Computed values

BiCuS (P1, No. 1) by DFT-r2SCAN → computed band gap with spin-orbit coupling 0.00 eV
La3AgGeTe7 (P63), at 600 K by r²SCAN+rVV10 → frequency below which heat is carried (50%) 24 cm-1, frequency below which heat is carried (90%) 64 cm-1
NaOCN (R3m) by DFT-r2SCAN → formation energy -1.04 eV/atom; vs experiment: formation enthalpy = -405 kJ/mol (298.15 K, critically evaluated thermochemical data)
Ba6ZrS8 (Fm-3m, No. 225), n-type carriers by r²SCAN with spin–orbit coupling → Seebeck coefficient at 300 K (doping 1e+18 per cm³) -550 μV/K, Seebeck coefficient at 300 K (doping 1e+19 per cm³) -354 μV/K, Seebeck coefficient at 300 K (doping 1e+20 per cm³) -170 μV/K, Seebeck coefficient at 300 K (doping 1e+21 per cm³) -47 μV/K
Ba3MgPtO6 (R-3c), at 300 K by DFT-r2SCAN → lattice thermal conductivity 5.0 W/(m K), isotopically pure lattice thermal conductivity 5.0 W/(m K), lattice thermal conductivity in 100 nm grains 3.5 W/(m K), lattice thermal diffusivity 2.2 mm²/s, isochoric heat capacity 2.25 MJ/(m³ K), heat capacity weighted anharmonic linewidth percent of frequency 2.2
Y3Ag2Al7 (R-3m, No. 166) by DFT-r2SCAN → rms displacement at 298 K (Y, c) 0.085 Å, rms displacement at 298 K (Y, perpendicular to c) 0.075 Å, rms displacement at 298 K (Ag, c) 0.075 Å, rms displacement at 298 K (Ag, perpendicular to c) 0.099 Å, rms displacement at 298 K (Al, c) 0.081 Å, rms displacement at 298 K (Al, perpendicular to c) 0.082 Å
C4H6FN3Zn (I-42d, No. 122) by r²SCAN+rVV10 and r²SCAN → strongest infrared line 1427 cm-1, strongest infrared line's intensity 235 km/mol, total infrared intensity 1500 km/mol, highest polar longitudinal frequency 3146 cm-1
Sr2Ta2O7 (Fd-3m), holes by r²SCAN with spin–orbit coupling → Seebeck coefficient at 300 K (doping 1e+18 per cm³) 665 μV/K, Seebeck coefficient at 300 K (doping 1e+19 per cm³) 467 μV/K, Seebeck coefficient at 300 K (doping 1e+20 per cm³) 275 μV/K, Seebeck coefficient at 300 K (doping 1e+21 per cm³) 111 μV/K